DFT results

crystal, space group, case, experiment, functional, V/N [A^3/atom]
SnIr2Mn2Si, "Pmn21, No. 31", "biaxial ε∥ = +2%, (001) plane", -, GGA-PBE, 16.1
ordered Ge0.75Si0.25O2, "R-3, No. 148", "biaxial ε∥ = -1.2%, (0001) plane", -, GGA-PBEsol, 8.3
AuSiAs, "F-43m, No. 216", -, -, DFT-LDA, 19.1
BaLiH3, "Pm-3m, No. 221", -, -, SevenNet-0+D3(BJ) (machine-learned potential), 12.3
B2 AlNi, "Pm-3m, No. 221", -, volume 11.96 Å³/atom (diffraction), DFT-LDA, 11.4
TaSiC2, "R3m, No. 160", -, -, AM05, 12.1
bcc Mo, -, -, volume 15.58 Å³/atom (diffraction), GGA-PBEsol, 15.3
delta1-MoN, -, -, MoN (P63mc): volume 10.01 Å³/atom (diffraction), GGA-PBEsol, 9.9
Ge2SSe, P4/mmm, -, -, GGA-PBEsol, 20.3
Cu2Ru4Ta3Ti3, "P-3m1, No. 164", -, -, r2SCAN meta-GGA, 14.9
ordered Hf0.25Zr0.75O2, "I-42m, No. 121", -, -, GGA-PBE, 11.5
CSi2O6, C2, -, -, MACE-MPA-0+D3(BJ) (machine-learned potential), 10.5
Pd5Ca, "P6/mmm, No. 191", -, volume 16.15 Å³/atom (diffraction), PET-OMat-S (machine-learned potential), 18.4
Hf3Ta3BC5, Cm, -0.8% biaxial strain in the (001) plane, -, PET-OMat-S (machine-learned potential), 11.9
NbTiZrN3, "I4mm, No. 107", "biaxial ε∥ = -0.5%, (001) plane", -, GGA-PBE, 10.9
SnZrBa2O6, "P4/mmm, No. 123", -, -, rigid-ion Morse (force field), 14.4
ordered Sn0.5Ge0.5Se, "R-3m, No. 166", "biaxial ε∥ = -3%, (11-20) plane", -, GGA-PBE, 24.1
Cd6S5Se, "P3m1, No. 156", "biaxial ε∥ = +1.6%, (10-10) plane", -, AM05, 26.0
Ba2Mn2Sb3Bi, "Immm, No. 71", "biaxial ε∥ = -1.5%, (001) plane", -, GGA-PBE, 30.8
BN, "Fmm2, No. 42", +1.2% uniaxial strain parallel to [100], unstrained BN (F-43m): volume 5.91 Å³/atom (diffraction), rev-vdW-DF2, 9.0
Ti5VC4, P-3m1, -, -, PET-OMat-S (machine-learned potential), 12.0
ordered Ta0.5Nb0.5Sb, "Imm2, No. 44", -, -, GGA-PBE, 21.3
hawleyite (CdS), -, "biaxial ε∥ = +1%, (001) plane", unstrained CdS (F-43m): volume 24.81 Å³/atom (diffraction), Stillinger-Weber (force field), 25.2
Ir3Co5, Fmm2, -1.2% biaxial strain in the (100) plane, -, SevenNet-0 (machine-learned potential), 12.1
ordered MgS0.25Se0.75, "Pm, No. 6", -1.2% uniaxial strain parallel to [001], -, vdW-DF-cx, 26.0
NiCo2Ir, "P3m1, No. 156", -, -, LAK, 12.5
Al2Ni3Ti3, "Pm, No. 6", +1% uniaxial strain parallel to [001], -, PET-OMat-S (machine-learned potential), 13.8
InAgS2, "Pna21, No. 33", -, volume 24.22 Å³/atom (diffraction), GGA-PBEsol, 23.9
TaLu2Mg, "Fm-3m, No. 225", -, -, GGA-PBEsol, 22.2
B3 ZnO, -, "biaxial ε∥ = -1.5%, (111) plane", unstrained ZnO (P63mc): volume 11.80 Å³/atom (diffraction), PET-OMat-S (machine-learned potential), 12.2
PbHgSSe, R3m, -, -, DFT-LDA, 30.7
Nb3Ta3AsP5, "Cm, No. 8", -2.4% uniaxial strain parallel to [001], -, GGA-PBEsol, 15.6